When CaMg2As2 (P-3m1) is calculated with HSE06+D3, the volume per atom is 22 Å³ per atom. Experiment gives it a volume of 23.26 Å³/atom (diffraction).
When Zn3Al2Se6 (R3) is calculated with the study of doping limits (r2SCAN, against HSE06's band edges), the n-type Fermi-level pinning position below the conduction band edge is 0.70 eV, the p-type pinning energy relative to the VBM is 0.67 eV and the larger of the n-type and p-type doping limits is 0.70 eV.
We ran r²SCAN on SrSnO3 (P6_3/mmc) and found that its electronic contribution to the dielectric constant is 3.76, its lowest Γ-point optical vibrational wavenumber is 78 cm-1 and its maximum phonon frequency ω_max at Γ (with NAC) is 772 cm-1.
We ran r2SCAN with the RPA's correction on NiAs-type IrSb and found that its mean formation energy of a set of vacancies (RPA-corrected) is 1.22 eV.
We ran r2SCAN+rVV10 on BaGa3Sn (I4mm) and found that its density is 6.30 g/cm3, its energy relative to competing phases is 13 meV/atom, its cohesion energy is 3.45 eV/atom and its total density of states (TDOS) at EF is 0.23 per eV per atom.
We ran r²SCAN on kagome Fe3Sn2 (R-3m) and found that its magnetic moment is 1.5 μB per atom. When Fe3Sn2 (R-3m) is measured, the net moment is 1.18 μB/atom (roughly, at 5 K).
We ran r2SCAN+rVV10 on a C_i center in Cd7ZnTe8 (F-43m) (remark: with the framework broken) and found that its binding energy Eb of one inserted C atom is -5.01 eV.
When Lu2Au2Sn (P4/mbm) is calculated with r²SCAN, the bulk modulus is 99 GPa.
When Ac3Rh2 (R-3) is calculated with r²SCAN, the shear modulus is 16 GPa and the Young's modulus is 44 GPa.
We ran r²SCAN on Sc4AgIn3 (Im-3m) and found that its formation energy is -0.5 eV/atom.
We ran r2SCAN+rVV10 on the (11-26) surface of paraelectric LiNbO3 (R-3c) and found that its E_surf is 1.3 J m⁻².
We ran Boltzmann equation in r2SCAN+rVV10, with Se's mass set to 300 on Y6GaTe3Se2 (C2/m) (temperature: 300, mass of: Se, mass: 300.0) (remark: without scattering by electrons; metallic, and in good metals electrons carry most of the heat; the lattice part leaves out scattering by electrons, so may be too high) and found that its orientation-averaged phonon thermal conductivity at 300 K from the Boltzmann transport equation using r²SCAN and a modified mass for one element is 6.65 W/mK, its lattice thermal conductivity along the most conductive direction at 300 K (BTE, r2SCAN, atomic mass of one element changed) is 8.06 W/mK, its smallest principal component of the lattice thermal conductivity tensor at 300 K from the Boltzmann transport equation with r²SCAN and a modified mass for one element is 5.82 W/mK, its lattice thermal conductivity anisotropy κ_max/κ_min at 300 K with one element's mass changed (BTE, r2SCAN) is 1.38, its isotopically pure average lattice thermal conductivity at 300 K (r2SCAN, BTE, one element's mass changed) is 6.92 W/mK and its lattice thermal conductivity along the a axis at 300 K from the Boltzmann transport equation in r2SCAN with the atomic mass of one element changed is 7.38 W/mK.
When Ti2Si3 (Pmmn) is calculated with r²SCAN, the mean formation energy of a set of vacancies is 1.25 eV.
We ran LDA on the (10-12) surface of Sc2GaTe (P63/mmc) and found that its E_vac − EF is 3.4 eV.
We ran r²SCAN on NiMn2S4 (Imma) and found that its density is 4.00 g/cm3, its energy relative to competing phases is 38 meV/atom, its cohesion energy is 4.05 eV/atom and its total density of states (TDOS) at EF is 0.28 per eV per atom.
When the (010) face of double perovskite La2NiTiO6 (on: anion, u: Ni 1) is calculated with r2SCAN+U with 1 eV on Ni, the anion-site hydrogen adsorption energy ΔE_ads is -0.22 eV.
When Cd2Ta2O7 (C2/m) is calculated with r²SCAN, the formation energy is -2.4 eV/atom.
We ran HSE on SrPb3S4 (R-3m) and found that its theoretical bandgap energy is 1.4 eV.
We ran HSE on K3Er4Cu5Te10 (Pmn2_1) (remark: 4f levels left out) and found that its theoretical bandgap energy is 1.1 eV.
When BaAg2S2 (P-3m1) is calculated with r2SCAN+rVV10, the magnetic moment is 0.0 μB per atom.
When Ru5Rh4 (I4/mmm) is calculated with r²SCAN, the particle elongation (Gibbs–Wulff construction) is 1.07, the particle flatness (Wulff model) is 1, the fractional area of the dominant set of symmetry-equivalent faces on the Wulff polyhedron is 56 %, the mean specific surface energy of the Wulff polyhedron is 2.67 J m⁻², the formation energy of a 5 nm nanoparticle is 0.323 eV/atom and the ECS sphericity is 0.94.
We ran r2SCAN+rVV10 on CaTa2O6 (P-31m) and found that its magnetic moment is 0.0 μB per atom.
We ran r²SCAN on the (10-10) face of Co2Al2Si (P-3m1) (non-spin-polarized) and found that its E_surf is 2.2 J m⁻².
We ran r²SCAN on In8Al16N23 (P3m1) (non-spin-polarized) and found that its volume per atom is 12 Å³ per atom.